Simulation summary

compound & symmetry & case & measured & theory & remark & result \\
\hline
(110) Ta4NbW surface & P4/mmm & 4.6 Å thick & - & DFT (LDA) & doubtful & electronic density of states near the Fermi level (within about 0.2 eV) 1.285 states/eV per atom \\
ordered Cd0.2Hg0.8Te & Cm & In-for-Hg substitution (In_Hg) (site 2 of 2), on 1 of 12 sublattice sites & - & r2SCAN+rVV10+SOC & doubtful & ΔE_sub 0.07 eV \\
cadmium diarsenide (CdAs2) & Pna21 & (110)-oriented surface, 9.9 Å thick & - & PBEsol+D3(BJ) & - & ionization energy 4.64 eV \\
Zr6PS9Te2 & - & isolated sheet, large pair separation & - & optPBE-vdW & doubtful & ionization energy 5.89 eV \\
strontium metasilicate (SrSiO3) & Pna21 & (010)-oriented surface, 5.6 Å thick & - & HSE12s & - & calculated energy gap 5.24 eV \\
PtIn5 & P21/m & (100) surface, 4.2 Å film & - & r2SCAN+SOC & doubtful: it includes the strain energy of another functional's geometry & specific surface energy 0.63 J m-2 \\
Ti2AlN & P63/mmc & Rh substituting for Al, 25% Rh & - & DFT (r2SCAN) & - & a-axis length 2.970 Å; lattice constant c 13.47 Å; doped-site bond distance d_avg, averaged over the 12 nearest neighbours 2.822 Å; relative change in mean atomic volume -1.532 % \\
Rh3Pt & P4/mmm & - & - & DFT-PBEsol & - & V/N 14.0 Å³/atom \\
FeCo3 & P-3m1 & - & - & DFT-PBEsol & - & isotropic aggregate VS 3.769 km s⁻¹; Debye temperature (elastic) 576.1 K \\
Y3Sc5N8 & Pm & neutral N vacancy (V_N) (site 1 of 8), 32-atom cell, chemical potentials of the pure elements & - & AM05 & doubtful: it includes the strain energy of another functional's geometry & E_form 3.60 eV \\
LaSnO & P4/nmm & N-for-O substitution (N_O), on 1 of 8 sublattice sites & - & SevenNet-0 (machine-learned potential) & - & ΔE_sub 3.51 eV \\
Bi2CuO4 & P4/ncc & Sb substituting for Bi, 1 in 8 & - & DFT (r2SCAN) & not the ground state & total spin magnetic moment of the cell 4 μ_B; largest on-site spin moment 0.637 μ_B \\
Pd5SnTe2 & I4/mmm & - & - & rVV10 & - & min. optical phonon freq. at Γ (imag. as negative) 56.21 cm⁻¹ \\
Zn3Ga2Se6 & R3 & neutral Ga vacancy (V_Ga) (site 2 of 2), 44-atom cell, chemical potentials of the pure elements & - & r2SCAN+D4 & - & E_form 4.64 eV \\
Mg3Sn5O8 & Pm & neutral O vacancy (V_O) (site 4 of 8), cell size N_atoms = 32 & - & DD-r2SCANH & - & calculated widest DOS gap near the Fermi level EF 1.414 eV; calculated occupied-unoccupied gap 1.414 eV \\
(110) HfCu2In surface & Fm-3m & 6.7 Å thick & - & WC & doubtful: it includes the strain energy of another functional's geometry & specific surface energy 1.84 J m-2 \\
BaTiSe3 & P3m1 & - & BaTiSe3 (P31c): band gap = 0.2 eV (lowest absorption edge in polarised infrared transmission) & hybrid DFT (HSE06) & - & calculated direct gap Eg,dir 1.359 eV \\
AuAgS4 & P2/c & P-for-S substitution (P_S) (site 1 of 2), on 1 of 16 sublattice sites & - & DFT-PBEsol & - & ΔE_sub 0.53 eV \\
GaAl2C & P63/mmc & - & - & optB88-vdW & - & electronic density of states near the Fermi level (within about 0.4 eV) 0.233 states/eV per atom \\
Au3Ga2Al & - & (001) film, about 10 Å thick ({001} on the underlying tetragonal axes), with Pt for the outermost Au & - & r2SCAN-L & - & electronic density of states near the Fermi level (within about 0.2 eV) 0.341 states/eV per atom \\
TaW3S5Se3 & P1 & Sb-for-Se substitution (Sb_Se) (site 3 of 3), on 1 of 6 sublattice sites & - & rVV10 & - & electronic density of states near the Fermi level (within about 0.4 eV) 0.431 states/eV per atom \\
BaNiGe & - & film, in (001) orientation,, approximately 8 Å thick, indexed in the ordered unit cell, with Si on the outermost Ge sites & - & DFT (r2SCAN) & - & calculated energy gap 0.00 eV \\
niobium gallium carbide MAX phase & P63/mmc & - & - & rMS-RPBEl & - & electronic density of states near the Fermi level (within about 0.4 eV) 0.395 states/eV per atom \\
CaAuAs & P31m & Ge substituting for As (next to 3 Au and 6 Ca), 1 in 9 & - & SOGGA & - & ΔE_sub 0.66 eV \\